* rhombohedral Ti2O3 (R-3m, rhombohedral), at 3 GPa: GFN1-xTB (tight binding) (remark: doubtful: it relaxed to a cell whose proportions differ from the given one's by over 8%) volume per atom 18.4 Å^3/atom; vs experimental value: Ti2O3 (R-3c) at ambient pressure: volume = 10.53 Å³/atom (diffraction)
* monoclinic GeSnO4 (P2_1/c, monoclinic), +1.6% (001) biaxial strain: rigid-ion Morse (force field) volume per atom 10.8 Å^3/atom